V2Y5O12 in #12
functional: PBE+U
atomic volume: 13.0 Å³/atom

Ge2ZrSnO6 in R3m, -1% biaxial strain in the (10-10) plane
functional: B3LYP
calculated direct gap E_g,dir: 4.476 eV

TaNb3P4 in C2, +2.25% uniaxial strain along [100], other dimensions held
functional: WC
strain energy per atom: 10.56 meV per atom
uniaxial stress (tension positive): 9.331 GPa

ReMn5Pt2 in Amm2
functional: SCAN
remark: doubtful: it includes the strain energy of another functional's geometry
E_form: -0.07 eV atom⁻¹

ZrSeTe, 2D slab, -2% uniaxial strain in its plane, at right angles to a shortest lattice vector
functional: PET-MAD-S 1.6 (machine-learned potential)
strain energy per atom: 3.123 meV per atom
uniaxial stress (tension positive): -1.140 N/m

BiCuO2 in #71, -2.25% biaxial strain in the (010) plane
functional: HSE
calculated direct gap E_g,dir: 1.690 eV

MoZrTi2C4 in #10
functional: PET-MAD-S 1.6 (machine-learned potential)
Voigt–Reuss–Hill shear modulus: 160.4 GPa
VRH Young's modulus: 397.4 GPa
VRH Poisson's ratio: 0.239
longitudinal acoustic velocity (polycrystalline average): 8.603 km s⁻¹
v_t (polycrystal): 5.040 km s⁻¹
Θ_D (elastic): 750.8 K

ZnSnTe2 in #140
functional: GGA-PBEsol
DOS near E_F (about ±0.4 eV): 0.466 states/eV per atom

Pb2AlNbO6 in P4/mmm
functional: GW (G0W0 from PBE)
calculated direct gap E_g,dir: 2.221 eV

Co3NiGe2Si2 in Pm, on the lattice of Pt3NiGe2Si2
functional: GGA-PBE
DOS near E_F (about ±0.2 eV): 0.604 states/eV per atom

SnGaTi6 in #187
functional: GGA-PBEsol
density: 5.950 g/cm3
average nearest-neighbor distance: 2.844 Å
lattice parameter along the a axis: 5.738 Å
lattice constant c: 4.656 Å
average distance from the Ti site to its 12 nearest neighbors: 2.864 Å

Fe10V2Lu in #71
functional: GGA-PBE
magnetization M: 1.27 μ_B/atom
measured: Fe10V2Lu (ThMn12 type, I4/mmm): saturation moment per atom = 1.192 μB (4.2 K)

SnPbCa2O6 in #87, on the lattice of Ca2PbTiO6
functional: GGA-PBE
calculated energy band gap: 1.03 eV

Pb2Si3C5 in P3m1
functional: optB88-vdW
direction-averaged hole mass m_h (harmonic mean): 0.431 m_e

monoclinic Li2ZrO3 in C2/c
functional: GGA-PBE
calculated direct gap E_g,dir: 3.943 eV
measured: smallest direct gap = 5.5 eV (powder, UV-vis diffuse reflectance)

Sn6PbSi3 in Cm, -1.5% uniaxial strain along [100]
functional: GGA-PBE
DOS near E_F (about ±0.2 eV): 0.033 states/eV per atom